| Formula | Symmetry | Case | Method | Remark | Result | expt. |
|---|---|---|---|---|---|---|
| Mo2GaC MAX phase | P63/mmc | - | DFT (PBEsol) | - | magnetic moment 0.0 μB/atom | - |
| monoclinic LiPrO2 | P21/c | - | r2SCAN meta-GGA | - | volume 13 Å³/atom | - |
| pyrochlore Bi2Sn2O7 | - | - | r2SCAN+rVV10 | - | volume 14 Å³/atom | - |
| orthorhombic Co47PdGa16 | Fmm2 | - | r2SCAN meta-GGA | - | largest atomic moment 1.85 μB; magnetisation 1.21 T; size of the spin polarisation at Fermi level 60 %; lead of parallel spins over the best other order 15 meV per magnetic atom | - |
| antiferroelectric PbZrO3 | - | - | DD-r2SCANH with spin-orbit coupling | - | theoretical band gap 4.1 eV | - |
| tetragonal ThMo2Ge2C | P4/mmm | (102) face | r2SCAN+rVV10 | - | work function 4.1 eV | - |
| triclinic SrMg15Ta8N24 | P1 | - | r2SCANh | - | formation energy -1.3 eV/atom | - |
| hexagonal V2SiC | P63/mmc | (10-12) face | r2SCAN meta-GGA | - | work function 3.8 eV | - |
| Hf4CuSi4 | C2/m | (11-2) surface | r2SCAN meta-GGA | - | surface energy 1.8 J/m2 | - |
| PbHf2O5 | Cmmm | - | r2SCAN meta-GGA | - | density 9.62 g/cm³; energy above competing phases 113 meV/atom; cohesive energy 6.77 eV/atom | - |
| orthorhombic ThSn2 | Cmcm | - | r2SCAN meta-GGA | - | formation energy -0.6 eV/atom | - |
| orthorhombic MgCd2Se2S | Cmc21 | - | a hybrid's calculation of manganese's light (HSE06 ΔSCF on r2SCAN+U's structure, scaled to measurement) | - | energy of Mn²⁺'s emission 2.167 eV | - |
| Zn8Ge4Si4P15N | P1 | (001) surface | r2SCAN meta-GGA | perhaps lowered by a distortion | surface energy 1.0 J/m2 | - |
| LiY(SO4)2 | I-4 | - | r2SCAN meta-GGA | - | volume 11 Å³/atom | - |
| tetragonal Ru2Si3 | P-4c2 | - | r2SCAN+rVV10 | - | density 6.96 g/cm³; energy above competing phases 27 meV/atom; cohesive energy 6.17 eV/atom | density = 6.83 g/cm³ (tetragonal) |
| orthorhombic BaSbO2Cl | Cmcm | - | r2SCAN+rVV10 | - | density 5.26 g/cm³; energy above competing phases -60 meV/atom; cohesive energy 4.77 eV/atom | - |
| Pb5S2Br6 | C2/m | - | a search for hops corrected in HSE06 (with a learned potential, which alone relaxed some or all structures) | - | migration barrier for Br by vacancies along the easiest path, by HSE06 0.404 eV | - |
| monoclinic KCu2S3 | P21/c | neutral vacancy on the Cu sublattice (V_Cu), under copper-rich conditions | r2SCAN meta-GGA | - | formation energy 0.7 eV | - |
| rhombohedral RaZn(CO3)2 | R-3 | - | r2SCAN meta-GGA | - | bulk modulus 75 GPa | - |
| monoclinic Ni3PtGe4 | P21/m | (012) face | r2SCAN meta-GGA | on (012), O next to Ge, H to Pt | barrier to splitting adsorbed H2O in r2SCAN 0.63 eV; barrier to splitting gaseous H2O in r2SCAN 0.28 eV; transition-state energy for splitting H2O in r2SCAN 0.279 eV | - |
| Magnéli phase V4O7 | - | - | r2SCAN+U+rVV10 | - | theoretical least direct gap 0.39 eV | band gap = 0.15 eV |
| ε-Cu3Sb | - | - | r2SCAN meta-GGA | with most of the surface rearranged | elongation of the equilibrium shape 1.27; flatness of the equilibrium shape 1.32; share of the equilibrium shape on its main form of face 38 %; mean surface energy of the equilibrium shape 0.443 J/m²; formation energy of a 5 nm particle 0.156 eV per atom; sphericity of the equilibrium shape 0.88 | - |
| rhombohedral Cu4InP10 | R3m | (10-11) face | RPBE | on the CuP3 side of (10−11), nearest to P | barrier to splitting gaseous H2 in RPBE 0.614 eV; transition-state energy for splitting H2 in RPBE 0.61 eV | - |
| tetragonal Pb2BrClF2 | P4mm | - | r2SCAN+rVV10 | - | bulk modulus 52 GPa | - |
| orthorhombic VSbO4 | Pnna | (001) face | r2SCAN meta-GGA | - | surface energy 0.4 J/m2 | - |
| tetragonal AgHg2GaSe4 | I-42m | neutral vacancy on the Ag sublattice (V_Ag) | r2SCAN+rVV10 | - | change of the net moment by a vacancy 0.00 μB | - |
| tetragonal Pd15InBi4 | P4/mmm | - | MS2 | - | formation energy -0.3 eV/atom | - |
| Mg3CdS4 | I-42m | (102) surface | r2SCAN+rVV10 | - | ionization potential 6.6 eV | - |
| orthorhombic CsTl3Sn | Cmcm | (110) face | r2SCAN meta-GGA | on (110), C next to Cs and Tl, H to Cs, Sn and Tl | barrier to splitting adsorbed CH4 in r2SCAN 2.41 eV; barrier to splitting gaseous CH4 in r2SCAN 2.329 eV; energy of CH4's fragments side by side in r2SCAN 1.65 eV; transition-state energy for splitting CH4 in r2SCAN 2.33 eV | - |
| tetragonal CuIn3Sb2Te2 | P-4m2 | - | DFT (PBEsol) | - | volume 32 Å³/atom | - |
| cubic SrFe31 | Fm-3m | - | r2SCAN, harmonic | - | lowest optical phonon at Γ (negative if imaginary) by r2SCAN 79 cm⁻¹; highest phonon at Γ without the LO shift by r2SCAN 284 cm⁻¹; lowest phonon among the waves that double the cell (negative if imaginary) by r2SCAN 54 cm⁻¹; most imaginary phonon (negative, or 0 if there is none) by r2SCAN 0 cm⁻¹; top of the phonon spectrum by r2SCAN 287 cm⁻¹; mean phonon frequency by r2SCAN 195 cm⁻¹ | - |
| monoclinic Nb11Ga4 | P2/m | (10-1) face | r2SCAN meta-GGA | on the Nb3Ga side of (10−1), with the saddle 0.45 eV below the gas | barrier to splitting gaseous H2 in r2SCAN 0 eV | - |